DFT results

At the DFT (PBEsol) level, monoclinic AlGaIn₄N₆ in Pm, no. 6 (remark: without LO-TO splitting) shows a highest zone-center phonon of 667 cm⁻¹.
At the DFT (PBEsol) level, hexagonal PtRhTi₂Zn₂ in P6̄m2, no. 187 (remark: without LO-TO splitting) shows a highest zone-center phonon of 288 cm⁻¹.
At the DFT (r2SCAN) level, TlPbTeBr in R3m (remark: without LO-TO splitting) shows a highest zone-center phonon of 117 cm⁻¹.
At the MACE-MPA-0 (machine-learned potential) level, tetragonal CHfN₃Ti₃ in P4mm, no. 99 (remark: without LO-TO splitting) shows a highest zone-center phonon of 611 cm⁻¹.
According to r2SCAN+D3(BJ)-ATM, wurtzite MgTe (+4.5% shear, axes [112̄0] and [11̄00]) (remark: without LO-TO splitting) has a highest zone-center phonon of 270 cm⁻¹.
At the rigid-ion Morse (force field) level, cubic Mg₆O₈Zr in Fm3̄m, no. 225 (remark: without LO-TO splitting) shows a highest zone-center phonon of 884 cm⁻¹.
At the hybrid DFT (HSE06) level, monoclinic Hg₂SSe in C2/m, no. 12 (remark: without LO-TO splitting) shows a highest zone-center phonon of 338 cm⁻¹.
According to DFT (r2SCAN), monoclinic GeK₃Se₃ in C2/m, no. 12 (-1.2% equibiaxial strain in (010)) (remark: without LO-TO splitting) has a highest zone-center phonon of 300 cm⁻¹.
According to vdW-DF2, tetragonal AlRu₂Sc₃ in P4/mmm, no. 123 (remark: without LO-TO splitting) has a highest zone-center phonon of 295 cm⁻¹.
According to rev-vdW-DF2, rhombohedral F₂Zn in R3̄m, no. 166 (remark: without LO-TO splitting) has a highest zone-center phonon of 377 cm⁻¹. When F2Zn (P42/mnm) is measured, the highest zone-centre phonon is 522 cm⁻¹ (polarized Raman scattering at room temperature).
At the DFT (PBEsol) level, trigonal N₅Nb₂Ru₂Ta in P3m1, no. 156 (remark: without LO-TO splitting) shows a highest zone-center phonon of 610 cm⁻¹.
According to DFT (r2SCAN), hexagonal Al₄C₄Si in P6₃mc, no. 186 (uniaxial strain ε = +2.25% along [112̄0]) (remark: without LO-TO splitting) has a highest zone-center phonon of 917 cm⁻¹.
At the DFT (PBEsol) level, tetragonal Br₄I₂K₂Te in I4/m, no. 87 (-1.5% equibiaxial strain in (001)) (remark: without LO-TO splitting) shows a highest zone-center phonon of 183 cm⁻¹.
According to r2SCAN+D3(BJ), trigonal S₂Se₅TeTi₄ in P3m1, no. 156 (in the unit cell of Hf₄S₂Se₅Te) (remark: without LO-TO splitting) has a highest zone-center phonon of 298 cm⁻¹.
According to DFT (r2SCAN), rhombohedral F₆NiPt in R3̄, no. 148 (-0.75% equibiaxial strain in (101̄0)) (remark: without LO-TO splitting) has a highest zone-center phonon of 589 cm⁻¹.
At the DFT (PBEsol) level, orthorhombic AlSiTa in Fdd2, no. 43 (remark: without LO-TO splitting) shows a highest zone-center phonon of 416 cm⁻¹.
At the DFT (PBEsol) level, rhombohedral AlIn₂N₅Y₂ in R3̄m, no. 166 (remark: without LO-TO splitting) shows a highest zone-center phonon of 622 cm⁻¹.
According to DFT (r2SCAN), trigonal Au₂MoPt₂ in P3̄m1, no. 164 (uniaxial strain ε = -1% along [11̄00]) (remark: without LO-TO splitting) has a highest zone-center phonon of 231 cm⁻¹.
According to DFT (r2SCAN), rhombohedral Ga₂O₃ in R3̄, no. 148 (remark: without LO-TO splitting) has a highest zone-center phonon of 691 cm⁻¹. Experimentally, Ga2O3 (C2/m) has a highest zone-centre phonon of 767 cm⁻¹ (at room temperature, by Raman scattering, on a single crystal).
At the DFT (PBEsol) level, Co2N in Pnnm (remark: without LO-TO splitting) shows a highest zone-center phonon of 632 cm⁻¹.
At the DFT (PBEsol) level, MgCd2Te3 in P3m1 (remark: without LO-TO splitting) shows a highest zone-center phonon of 270 cm⁻¹.
According to DFT (r2SCAN), tetragonal La₂NPtZn in P4/mmm, no. 123 (remark: without LO-TO splitting) has a highest zone-center phonon of 587 cm⁻¹.
According to DFT (LDA), cubic AuNa in Fm3̄m, no. 225 (remark: without LO-TO splitting) has a highest zone-center phonon of 171 cm⁻¹.
At the DFT (r2SCAN) level, rhombohedral CdSeTe₄Zn₄ in R3m, no. 160 (+1.2% equibiaxial strain in (101̄0)) (remark: without LO-TO splitting) shows a highest zone-center phonon of 215 cm⁻¹.